At the r²SCAN+rVV10 level, La4As3 in I-43d shows a volume per atom of 28 Å^3/atom.
According to optB86b-vdW, anatase (titania) has a volume per atom of 11 Å^3/atom. In experiments on it, the volume is 11.36 Å³/atom (diffraction).
According to HSE06, Sc2SeS2 in Immm has a volume per atom of 23 Å^3/atom.
According to r²SCAN+rVV10, SrGe5(P2Se6)3 in Pc has a volume per atom of 26 Å^3/atom.